Task: estimate the optB88-vdW result for trigonal YLuH2ClI3 (space group P3m1) (2/2 superlattice) (remark: doubtful: it includes the strain energy of another functional's geometry).
Answer: formation energy per atom -1.6 eV per atom

Task: estimate the r2SCAN meta-GGA result for monoclinic BaSrNi2Sn2 (space group P2_1/m) (2/2 superlattice).
Answer: average nearest-neighbor distance for barium atoms 2.968 Å and average nearest-neighbor distance for strontium atoms 2.933 Å

Task: estimate the HSE06 hybrid DFT result for monoclinic Rb2Al2BiAsH2 (space group Pm) (3/3 superlattice).
Answer: crystal density 4.064 g/cc, mean distance to the closest neighbouring atom 2.178 Å, length of lattice vector a 7.015 Å, b 12.90 Å, c 7.388 Å and interaxial angle β in the conventional cell 110.5 deg

Task: estimate the PBEsol+U result for zircon dysprosium vanadate.
Answer: cell volume per atom 13 Å^3/atom
In experiments on it, the volume is 13.34 Å³/atom (diffraction).

Q: What does SevenNet-l3i5 (machine-learned potential) give for rutile-type calcium chloride?
A: The cell volume per atom is 29 Å^3/atom.
Experiment gives CaCl2 (Pnnm) a volume of 28.09 Å³/atom (diffraction).

Q: What does SCAN give for tetragonal ScInN2 (space group P-42_1m) (2/2 superlattice)?
A: The strong-absorption onset (α = 10 μm⁻¹) is 3.106 eV, the reflectance at 589 nm is 21.24 %, the RI at 589 nm is 2.709, the extinction coefficient at 589 nm is 0.012, the RI at 193 nm is 2.300 and the extinction coefficient at 193 nm is 1.899.

Q: What does r2SCAN meta-GGA give for hexagonal CoMoAs2 (space group P6_3/mmc)?
A: The electronic density of states near the Fermi level (within about 0.4 eV) is 0.440 states/eV per atom.

Task: estimate the rev-vdW-DF2 result for AgAuF4 (space group Pmmm) (1 + 1 superlattice).
Answer: formation energy per atom -1.0 eV per atom